Computed values

[r²SCAN] CsK₃Zn₂Se₄ (space group No. 8): cell volume per atom = 31.3 Å^3/atom
[HSE] MgZr₂Pd₃ (space group No. 123): cell volume per atom = 17.9 Å^3/atom
[r²SCAN] Mg₃BN₃ (space group No. 123): cell volume per atom = 10.7 Å^3/atom [observed: Mg3BN3 (P63/mmc): volume = 12.46 Å³/atom (diffraction)]
[PET-MAD-S 1.6 (machine-learned potential)] ScAsS₂ (space group No. 1): cell volume per atom = 24.0 Å^3/atom
[GGA-PBEsol] Hf2CdC (space group R-3m): cell volume per atom = 17.0 Å^3/atom
[BEEF-vdW] TlBiSe₂ (space group No. 160): cell volume per atom = 32.2 Å^3/atom
[r²SCAN] zincblende SiGe: cell volume per atom = 21.3 Å^3/atom
[PET-OMat-S (machine-learned potential)] Co₄HfNbSi₄ (space group No. 65): cell volume per atom = 13.1 Å^3/atom
[GGA-PBEsol] CaLa2Zn (space group P4/mmm): cell volume per atom = 31.4 Å^3/atom
[GGA-PBEsol] Na₄HF₃ (space group No. 221): cell volume per atom = 12.6 Å^3/atom
[GGA-PBEsol] cubic TiAl₃: cell volume per atom = 15.4 Å^3/atom
[r²SCAN-L] Sc₂CS (space group No. 166): cell volume per atom = 15.2 Å^3/atom
[HSE] Ag2HgGeS4 (space group I-42m), -3% biaxial strain in the (001) plane: cell volume per atom = 22.8 Å^3/atom
[GGA-PBEsol] YScAg₄ (space group No. 12), (010) biaxial strain, ε = +0.5%: cell volume per atom = 19.3 Å^3/atom
[PET-MAD-S 1.6 (machine-learned potential)] K₂MgZrS₄ (space group No. 10): cell volume per atom = 23.0 Å^3/atom
[SOGGA] B20 RuGe, -1% uniaxial deformation along [001]: cell volume per atom = 13.9 Å^3/atom
[GGA-PBEsol] LiO (space group No. 187): cell volume per atom = 8.2 Å^3/atom [observed: LiO (P63/mmc): volume = 8.47 Å³/atom (diffraction)]
[PET-MAD-S 1.6 (machine-learned potential)] YRhGe₃ (space group No. 107): cell volume per atom = 18.8 Å^3/atom
[GGA-PBEsol] Ga₄B₃As₇ (space group No. 160): cell volume per atom = 18.6 Å^3/atom
[r²SCAN+rVV10] Ta₃Se₂ (space group No. 139): cell volume per atom = 19.3 Å^3/atom
[PET-OMat-S (machine-learned potential)] CoAuBi₃ (space group No. 11): cell volume per atom = 25.4 Å^3/atom
[r²SCAN-L] ZrRhNiGa (space group No. 216): cell volume per atom = 15.1 Å^3/atom
[PET-OMat-S (machine-learned potential)] In3BAsSb3 (space group R3m): cell volume per atom = 30.1 Å^3/atom
[LDA] MgHg₄SeTe₄ (space group No. 44): cell volume per atom = 32.4 Å^3/atom